DFT results

Formula	Symmetry	System	measured	Theory	Remark	Result
AgCu3O2	R-3m	at 4 GPa	-	B3LYP	-	theoretical E_g (direct) 2.359 eV
Ag2InSn	P3m1	+2% biaxial strain in (0001), no Poisson relaxation	-	DFT (PBEsol)	doubtful	DOS near E_F (about ±0.2 eV) 0.338 states/eV per atom
Si4GeSn3	Cmm2	-	-	rev-vdW-DF2	-	DOS near E_F (about ±0.2 eV) 0.036 states/eV per atom
CdMnS2	R3m	-	-	SevenNet-0 (machine-learned potential)	not the ground state	mean atomic volume 24 Å3/atom
cubic Ba2BiSbO6	-	-	a = 8.579 Å (diffraction)	r2SCAN meta-GGA	-	length of lattice vector a 8.581 Å; ρ 7.373 g/cm3; mean distance to the closest neighbouring atom 2.232 Å; shortest Bi–X distance (X any atom) 2.298 Å
CoPd	P4/mmm	↑↓↑↓ spin stacking of (100) planes	CoPd (phase not stated): ordered moment = 1.97 μB (for Co, neutron diffraction)	DFT (PBE)	-	DOS near E_F (about ±0.4 eV) 1.704 states/eV per atom; maximum atom-resolved spin moment 1.858 μB; energy difference ΔE relative to the calculation started from ferromagnetic (FM) order 158.0 meV per Co atom
MgCd2O3	P-3m1	ε_biax = -2% in the (0001) plane	-	MACE-MPA-0 (machine-learned potential)	-	strain energy E_s 7.076 meV/atom; mean biaxial stress (tension positive) -4.707 GPa
cubic SrHfO3	Pm-3m	-	-	PET-OMAD-S (machine-learned potential)	without LO-TO splitting	highest optical phonon frequency at Γ 578 1/cm